Computed values

TiNb<sub>5</sub>B<sub>3</sub> in R3, rhombohedral by r²SCAN → formation enthalpy -0.34 eV atom⁻¹
YCu<sub>2</sub>Sn<sub>2</sub> in P4/nmm, tetragonal, biaxially strained by +1% in the (001) plane by PBEsol (remark: doubtful) → electronic density of states near the Fermi level (within about 0.2 eV) 0.312 states/eV per atom
LaRuPtSi<sub>2</sub> in P4/nmm, tetragonal by r²SCAN → bulk modulus 151 GPa
ZrTa5C4 in P3m1 by PBEsol → formation enthalpy -0.45 eV atom⁻¹
CsVAs<sub>2</sub>O<sub>7</sub> in C2, monoclinic, biaxially strained by +1.5% in the (010) plane by PBEsol+DMFT → calculated band-gap energy 1.14 eV
H4Pb2CuO4Br2 in P4mm by r²SCAN → largest local magnetic moment (spin contribution) 0.664 μ_B, median energy of optical transitions 6.892 eV
CoIn8 in P-62m, +0.75% biaxial strain in the (0001) plane by MS-B86bl → calculated band-gap energy 0.00 eV
C<sub>26</sub>H<sub>18</sub>N<sub>4</sub>Ni in Cmc2<sub>1</sub>, orthorhombic, pressurized to 6 GPa by rVV10 (remark: doubtful: the cell isn't fully relaxed) → atomic volume 7.6 Å³/atom; vs lab value: C26H18N4Ni (Cmc21) at ambient pressure: volume = 9.38 Å³/atom (150 K, diffraction)
Sc<sub>6</sub>Ru<sub>3</sub>Au<sub>2</sub> in Immm, orthorhombic by PBEsol+DMFT → long-time d-shell moment in the paramagnet (maximum over sites) 0.048 μ_B, largest unscreened (instantaneous) d-shell local moment 1.427 μ_B, effective mass enhancement 1.027
PtCoNi in P3m1, trigonal by vdW-DF-C09 → electronic density of states near the Fermi level (within about 0.2 eV) 1.143 states/eV per atom, spin polarisation in the vicinity of the Fermi level -66.32 %, largest local magnetic moment (spin contribution) 1.825 μ_B
In<sub>5</sub>PAs<sub>4</sub> in Imm2, orthorhombic, biaxially strained by +2.25% in the (100) plane, cell otherwise fixed by PET-OMat-S (machine-learned potential) → strain-induced change in total energy 10.52 meV per atom, avg. in-plane stress (+ = tension) 2.445 GPa
Ni4CoCu3O8 in R-3m by r²SCAN → electronic density of states near the Fermi level (within about 0.4 eV) 0.641 states/eV per atom, spin polarisation in the vicinity of the Fermi level -38.27 %, largest local magnetic moment (spin contribution) 1.084 μ_B
Sc<sub>4</sub>Sn<sub>3</sub>Ge in Pmm2, orthorhombic, uniaxial [001] strain of -1% by r²SCAN → atomic volume 22.5 Å³/atom
Ga<sub>2</sub>Al<sub>5</sub>P<sub>7</sub> in R3m, rhombohedral by SevenNet-l3i5+D3(BJ) (machine-learned potential) → formation enthalpy -0.54 eV atom⁻¹
InSnS<sub>3</sub> in C2/m, monoclinic, in the InGeS<sub>3</sub> lattice by evGW0@r²SCAN → calculated lowest direct bandgap 2.353 eV
Nb<sub>2</sub>W<sub>2</sub>S<sub>7</sub>Se in P3m1, trigonal, under +1.8% shear between [1-100] and [0001] by r²SCAN+D3(BJ) → mean nearest-neighbor separation 2.446 angstrom, shortest Se nearest-neighbour distance 2.571 angstrom, maximum first-shell Se–neighbour separation r<sub>max</sub> 2.573 angstrom